Simulation summary

calcium copper hydride (CaCuH3) (Pm-3m) by DFT (PBEsol) → cell parameter a 3.567 angstrom
Cd3ZnO4 (C2/m) by r2SCAN0+D4 → calculated bandgap energy 2.1 eV; vs expt.: Cd3ZnO4 (alloy, Fm-3m): optical gap 2.8 eV
HfZr2TiO8 (Pm), neutral H interstitial, 24-atom cell by DFT (PBE) → maximum host-atom displacement 0.433 angstrom
scandium indium nitride (Sc2InN3) (Immm), (010) surface, t_film = 4.6 Å by DFT (PBE) → surface formation energy 0.9 J/m2
GaIn2P2As (P3m1), Cd substituting for Ga, 1 in 4 by DFT-LDA → substitution energy E_sub 1.1 eV
MgZnO2 (P4/mmm) by DFT (PBEsol) → formation enthalpy -2.2 eV/atom
BeGeAs2 (R3m) by r2SCAN+D3(BJ) → average DOS within approximately ±0.4 eV of the Fermi level 0.048 states/eV per atom
cadmium mercury zinc telluride (Cd2Hg3ZnTe6) (Cm) by DFT-LDA → formation enthalpy -0.2 eV/atom